Computed values

- InGa3As4 (Cm), Cm order with 46% unlike pairs: PBE+D4 (remark: doubtful: the gap is so narrow that the bands may be crossed or inverted) computed band gap 0.08 eV [observed: In0.25Ga0.75As (alloy, F-43m): band gap = 1.18 eV (film, strained on GaAs, optical measurement)]
- Td-tantalum iridium tetratelluride, +1% biaxial strain in the (001) plane: PBE+D3(BJ) energy relative to the unstrained cell 1.595 meV/atom, mean in-plane stress, positive in tension 1.034 GPa
- Al2SbAs (R3m), -2.4% biaxial strain in the (0001) plane, other dimensions held: PET-OMat-S (machine-learned potential) (remark: without LO-TO splitting) highest zone-center phonon frequency 365 cm⁻¹
- Li5PS4Cl2 (Amm2, #38), +1% biaxial strain in the (001) plane, other dimensions held: DFT-PBEsol mean electron effective mass 1.25 electron masses
- Mo2TaTi (Imm2, #44), +3% biaxial strain in the (100) plane: SevenNet-0 (machine-learned potential) volume 16.9 Å³ per atom
- RuPt2CoSi4 (Pm, #6), at 3 GPa: DFT-PBEsol density of states within about 0.2 eV of the Fermi level 0.296 states/eV per atom, largest spin moment on one atom 0.066 μB
- ordered Cd0.5Zn0.5Se0.5Te0.5 (Pm, #6), -2% biaxial strain in the (001) plane: DFT-PBE longest distance from Se to its first shell of neighbours 2.680 Å, strain normal to the (001) plane 1.825 %
- Mn2PtNi9 (P4/mmm): DFT-PBE net magnetic moment 1.04 μB per atom
- Pb3ZnSSe3 (R3m): revTPSS (remark: doubtful: it includes the strain energy of another functional's geometry) formation energy -0.39 eV per atom
- SnAuAg2 (Pmm2, #25): DFT-PBEsol volume 18.2 Å³ per atom
- Ni2Fe3 (P4/mmm, #123): DFT-PBE (remark: doubtful) net magnetic moment 1.79 μB per atom [observed: Fe0.6Ni0.4 (alloy, Fm-3m): saturation moment per atom = 1.78 μB (magnetisation)]
- ordered Sn0.5Ge0.5N (Ima2, #46), +1.2% shear strain between [001] and [100]: DFT-PBEsol hole mass (harmonic mean over directions) 0.582 m_e, energy relative to the unstrained cell 0.298 meV/atom, shear stress 0.587 GPa
- ZnHgCd4S6 (Cm, #8), at 4 GPa: HSE06@PBE computed band gap 1.83 eV
- ordered Zr0.25Ti0.75O2 (C222, #21), +3% uniaxial strain along [001]: DFT (r2SCAN) mean electron effective mass 0.70 electron masses
- CuHFCl (R3m, #160), -1% biaxial strain in the (0001) plane: r²SCAN+D4 mean electron effective mass 0.40 electron masses
- MnBaAsCl (Cm, #8), +3.6% biaxial strain in the (001) plane, other dimensions held: DFT (LDA) net magnetic moment 0.00 μB per atom
- B19 IrMo (Pmma, #51): DFT-PBEsol volume 14.5 Å³ per atom [observed: volume = 14.64 Å³/atom (diffraction)]
- PbSi3CGe3 (Pmm2), -1% biaxial strain in the (100) plane: DFT-PBEsol volume 19.2 Å³ per atom
- lithium metagallate (LiGaO2) (Cmmm, #65): DFT-PBE formation energy -1.99 eV per atom
- ordered Mg0.625Zn0.375S0.5Se0.5 (Cm, #8): DFT-PBEsol volume 22.9 Å³ per atom
- beta-YPS (C2/m, #12), -0.5% uniaxial strain along [001]: DFT-PBE energy relative to the unstrained cell 0.138 meV/atom, uniaxial stress, positive in tension -0.600 GPa
- TiZrHfSiO8 (P2, #3): DFT-PBE computed band gap 2.66 eV
- ordered Hf0.125Ti0.875Si0.875Ge0.125 (Pm, #6): DFT-PBE volume 15.4 Å³ per atom
- 1T-SnSe2 (P-3m1): HSE06@PBE computed smallest direct gap 1.460 eV [observed: smallest direct gap = 1.62 eV (optical measurement)]